DFT results

MACE-MPA-0 (machine-learned potential) run on Li16NbOP8Ta [R3] finished: volume = 16.0 Å³ per atom
MACE-MPA-0 (machine-learned potential) run on stishovite (silica) [P42/mnm] finished: volume = 8.1 Å³ per atom [experimental value: volume 7.75 Å³/atom (diffraction)]
PBE run on Cs4Li3NaO8Si2 [P1] finished: volume = 17.5 Å³ per atom
r2SCAN run on ordered NiGe0.5Si0.5 [P21] finished: volume = 12.0 Å³ per atom
PBEsol run on ClKO3 phase II [R3m] finished: volume = 16.5 Å³ per atom [experimental value: ClKO3 (P21/m): volume 17.05 Å³/atom (diffraction)]
PET-OMat-S (machine-learned potential) run on B1 lead(II) sulfide finished: volume = 27.0 Å³ per atom [experimental value: volume 26.15 Å³/atom (diffraction)]
r2SCAN run on RhRu3 [Pm-3m] finished: volume = 13.6 Å³ per atom
LDA run on PSb2Y3 [Immm] finished: volume = 25.6 Å³ per atom
PBEsol run on AlGa3La4O12 [R-3] finished: volume = 11.5 Å³ per atom
PBE run on CGeSi6 [R3] finished: volume = 16.1 Å³ per atom
PET-OMat-S (machine-learned potential) run on NiAs-type vanadium phosphide finished: volume = 13.3 Å³ per atom [experimental value: volume 13.62 Å³/atom (diffraction)]
PET-OMAD-S (machine-learned potential) run on AuInTe2 [R3m] finished: volume = 32.9 Å³ per atom
PBE run on CGeSi2 [R3m] finished: volume = 16.2 Å³ per atom
PBE run on Zr2SiGeO8 [I-4] finished: volume = 10.5 Å³ per atom
MACE-MPA-0 (machine-learned potential) run on AuCu [Pmmn] finished: volume = 15.2 Å³ per atom [experimental value: AuCu (P4/mmm): volume 14.39 Å³/atom (diffraction)]
PBEsol run on Ca2O6SiTi [P4/mmm] finished: volume = 10.3 Å³ per atom [experimental value: Ca2O6SiTi (Fm-3m): volume 10.17 Å³/atom (diffraction)]
LDA run on cesium chloride (CsCl) [Pm-3m] finished: volume = 31.2 Å³ per atom [experimental value: volume 34.84 Å³/atom (diffraction)]
GFN1-xTB (tight binding) run on C5PbSi4 [R3m] finished: volume = 12.3 Å³ per atom
MACE-MPA-0+D3(BJ) (machine-learned potential) run on Bi2Sb2S3Te3 [C2/m] finished: volume = 29.5 Å³ per atom
EAM (force field) run on cobalt aluminide (CoAl) [R-3m] finished: volume = 10.9 Å³ per atom
PBEsol run on B4Ga2N3P3 [Cm] finished: volume = 13.3 Å³ per atom
PET-OMAD-S+D3(BJ) (machine-learned potential) run on rhombohedral cadmium metastannate finished: volume = 12.8 Å³ per atom
rev-vdW-DF2 run on rhombohedral Bi2Te3 [R-3m] finished: volume = 34.8 Å³ per atom [experimental value: volume 33.95 Å³/atom (diffraction)]
r2SCAN run on HfO9PbSi3 [P-6c2] finished: volume = 13.7 Å³ per atom